DFT results

Task: estimate the DFT (LDA) result for La2Zr2GeO9 in C2/m.
Answer: calculated maximum gap around the Fermi energy 3.801 eV and calculated energy separation between the highest filled and lowest empty states 3.801 eV

Q: What does DFT-HSE06 give for NbSi$_{15}$N$_{16}$O$_{8}$ in P1?
A: The calculated maximum gap around the Fermi energy is 2.671 eV, the calculated energy separation between the highest filled and lowest empty states is 2.121 eV and the largest local spin magnetic moment μ$_{spin}$ is 0.482 μB.

Task: estimate the DD-RSH-CAM result for Ge substituting for P in CrPS4 in C2/m (1 in 6).
Answer: calculated maximum gap around the Fermi energy 1.592 eV, net μ$_{spin}$ per cell 17 μB and largest local spin magnetic moment μ$_{spin}$ 3.014 μB
Experiment gives undoped CrPS4 (C2/m) an optical gap of 1.4 eV (optical absorption edge).

Task: estimate the HSEsol result for IrSe$_{2}$ in Pnma.
Answer: calculated maximum gap around the Fermi energy 0.800 eV and calculated energy separation between the highest filled and lowest empty states 0.800 eV
When it is measured, the optical gap is 1.0 eV (300 K, direct, approximate).

Task: estimate the DFT-HSE06 result for InGa$_{3}$PSb$_{3}$ in R3m.
Answer: calculated maximum gap around the Fermi energy 0.472 eV and calculated energy separation between the highest filled and lowest empty states 0.472 eV

Q: What does mBJ give for tin replacing antimony (Sn$_\text{Sb}$) (site 3 of 3) in Al$_{8}$As$_{5}$Sb$_{3}$ in P1 (site fraction 1/6) (remark: doubtful)?
A: The calculated maximum gap around the Fermi energy is 0.899 eV.

Q: What does M05-2X give for ZnAs$_{2}$F$_{12}$ in P$\bar{1}$?
A: The calculated maximum gap around the Fermi energy is 10.59 eV and the calculated energy separation between the highest filled and lowest empty states is 10.59 eV.

Q: What does PBEsol+D3(BJ) give for Cs$_{2}$GeSe$_{4}$ in C2/m?
A: The calculated maximum gap around the Fermi energy is 1.655 eV and the calculated energy separation between the highest filled and lowest empty states is 1.655 eV.

Task: estimate the HSE06+D3(BJ) result for aluminum replacing tin (Al$_\text{Sn}$) in Hf$_{2}$SnSSe$_{5}$ in P3m1 (site fraction 1/4) (remark: doubtful).
Answer: calculated maximum gap around the Fermi energy 0.841 eV and net μ$_{spin}$ per cell 1 μB

Task: estimate the r²SCANh result for chromium replacing tin (Cr$_\text{Sn}$) in chalcopyrite ZnSnP$_{2}$ (site fraction 1/8).
Answer: calculated maximum gap around the Fermi energy 0.812 eV, calculated energy separation between the highest filled and lowest empty states 0.812 eV, net μ$_{spin}$ per cell 2 μB and largest local spin magnetic moment μ$_{spin}$ 2.530 μB
As measured, undoped ZnSnP2 (I-42d) has a band gap of 1.45 eV (298 K).

Q: What does DD-RSH-CAM give for Ru substituting for W in scheelite-type BaWO4 in I41/a (1 in 4) (remark: doubtful)?
A: The calculated maximum gap around the Fermi energy is 5.166 eV.

Q: What does DFT-HSE06 give for a neutral hydrogen interstitial (H$_\text{i}$) in ReSSe in I$\bar{4}$m2 (24 atoms per supercell)?
A: The calculated maximum gap around the Fermi energy is 0.678 eV and the calculated energy separation between the highest filled and lowest empty states is 0.000 eV.
As measured, undoped ReSSe (alloy, P-1) has an optical gap of 1.39 eV (exciton peak in optical absorption).

Task: estimate the LC-ωPBE result for ZrTiGe$_{2}$Te$_{2}$ in P4mm (remark: doubtful).
Answer: calculated maximum gap around the Fermi energy 3.312 eV and calculated energy separation between the highest filled and lowest empty states 3.312 eV

Q: What does DFT-HSE06 give for chlorine replacing tellurium (Cl$_\text{Te}$) (site 5 of 5) in Zn$_{7}$Se$_{2}$Te$_{5}$ in Cm (site fraction 1/15)?
A: The calculated maximum gap around the Fermi energy is 1.373 eV and the calculated energy separation between the highest filled and lowest empty states is 0.000 eV.

Task: estimate the DFT-HSE06 result for a neutral magnesium interstitial (Mg$_\text{i}$) in RbMgCl$_{3}$ in Pm$\bar{3}$m (40 atoms per supercell).
Answer: calculated maximum gap around the Fermi energy 4.309 eV and calculated energy separation between the highest filled and lowest empty states 1.097 eV

Q: What does HSE03 give for a neutral indium-site vacancy (V$_\text{In}$) (site 3 of 4) in In$_{2}$AlN$_{3}$ in Cm (36 atoms per supercell)?
A: The calculated maximum gap around the Fermi energy is 0.449 eV, the calculated energy separation between the highest filled and lowest empty states is 0.449 eV, the net μ$_{spin}$ per cell is 3 μB and the largest local spin magnetic moment μ$_{spin}$ is 0.503 μB.

Q: What does HSEsol give for Rb2PdH4 in P42/mnm?
A: The calculated maximum gap around the Fermi energy is 4.303 eV and the calculated energy separation between the highest filled and lowest empty states is 4.303 eV.

Task: estimate the DFT-HSE06 result for phosphorus replacing tellurium (P$_\text{Te}$) (next to 2 Cd and 2 Zn) in Cd$_{3}$ZnS$_{2}$Te$_{2}$ in Pmm2 (site fraction 1/8).
Answer: calculated maximum gap around the Fermi energy 1.207 eV and calculated energy separation between the highest filled and lowest empty states 0.000 eV

Q: What does PBE0 give for a neutral Lu-on-Y antisite (site 2 of 3) in La2Y3LuO9 in P3m1 (45-atom cell)?
A: The calculated maximum gap around the Fermi energy is 6.251 eV and the calculated energy separation between the highest filled and lowest empty states is 6.251 eV.

Task: estimate the revM06 result for BaBe$_{2}$N$_{2}$ in I4/mcm.
Answer: calculated maximum gap around the Fermi energy 3.750 eV and calculated energy separation between the highest filled and lowest empty states 3.750 eV

Q: What does DFT-HSE06 give for chalcopyrite CuInTe$_{2}$?
A: The calculated maximum gap around the Fermi energy is 0.978 eV and the calculated energy separation between the highest filled and lowest empty states is 0.978 eV.
When it is measured, the band gap is 0.96 eV (chalcopyrite, 300 K).

Q: What does DFT-HSE06 give for Te substituting for I in CsH2I in Pmmn (1 in 8)?
A: The calculated maximum gap around the Fermi energy is 2.962 eV, the calculated energy separation between the highest filled and lowest empty states is 1.292 eV, the net μ$_{spin}$ per cell is 1 μB and the largest local spin magnetic moment μ$_{spin}$ is 0.566 μB.

Q: What does AK13 give for AgAsS in Pnma?
A: The calculated maximum gap around the Fermi energy is 0.554 eV and the calculated energy separation between the highest filled and lowest empty states is 0.554 eV.

Q: What does DFT-PBEsol give for a sheet of GeO?
A: The calculated maximum gap around the Fermi energy is 2.686 eV and the calculated energy separation between the highest filled and lowest empty states is 2.686 eV.

Q: What does HSEsol give for a neutral vacant O site (3-fold site) in MnWO4 in Cmcm, #63 (36-atom simulation cell) (remark: not the ground state)?
A: The calculated maximum gap around the Fermi energy is 2.792 eV, the calculated energy separation between the highest filled and lowest empty states is 2.792 eV, the net μ$_{spin}$ per cell is 30 μB and the largest local spin magnetic moment μ$_{spin}$ is 4.402 μB.

Task: estimate the DFT-HSE06 result for gallium replacing sulfur (Ga$_\text{S}$) (site 3 of 8) in AsS$_{2}$ in P2$_{1}$ (site fraction 1/16).
Answer: calculated maximum gap around the Fermi energy 0.815 eV, calculated energy separation between the highest filled and lowest empty states 0.692 eV, net μ$_{spin}$ per cell 1 μB and largest local spin magnetic moment μ$_{spin}$ 0.103 μB

Task: estimate the DFT-PBEsol result for a neutral Ga-on-In antisite in InGaPSb in I212121 (32-atom cell).
Answer: calculated maximum gap around the Fermi energy 0.219 eV and calculated energy separation between the highest filled and lowest empty states 0.219 eV

Task: estimate the DFT-HSE06 result for yttrium replacing scandium (Y$_\text{Sc}$) (site 2 of 5) in Sc$_{2}$Te$_{3}$ in P$\bar{1}$ (site fraction 1/16).
Answer: calculated maximum gap around the Fermi energy 0.894 eV and calculated energy separation between the highest filled and lowest empty states 0.894 eV

Q: What does vdW-DF-C09 give for strontium replacing lanthanum (Sr$_\text{La}$) in LaCuHf$_{2}$N$_{4}$ in Cmcm (site fraction 1/6)?
A: The calculated maximum gap around the Fermi energy is 0.236 eV and the calculated energy separation between the highest filled and lowest empty states is 0.000 eV.

Q: What does DFT-HSE06 give for Sn substituting for In (site 2 of 2) in In7AlAs8 in I-4m2 (1 in 14)?
A: The calculated maximum gap around the Fermi energy is 0.389 eV and the calculated energy separation between the highest filled and lowest empty states is 0.000 eV.

Task: estimate the HISS result for oxygen-site nitrogen (NO) (site 3 of 3) in Ba2 La1 O6 Ru1 in P-1 (1 of 24 replaced) (remark: not the ground state).
Answer: calculated maximum gap around the Fermi energy 2.695 eV, calculated energy separation between the highest filled and lowest empty states 2.695 eV, net μ$_{spin}$ per cell 9 μB and largest local spin magnetic moment μ$_{spin}$ 1.969 μB

Q: What does DFT-HSE06 give for a neutral scandium-on-indium antisite defect (Sc$_\text{In}$) in Sc$_{4}$In$_{2}$AlN$_{7}$ in C2/m (42 atoms per supercell)?
A: The calculated maximum gap around the Fermi energy is 2.026 eV and the calculated energy separation between the highest filled and lowest empty states is 2.026 eV.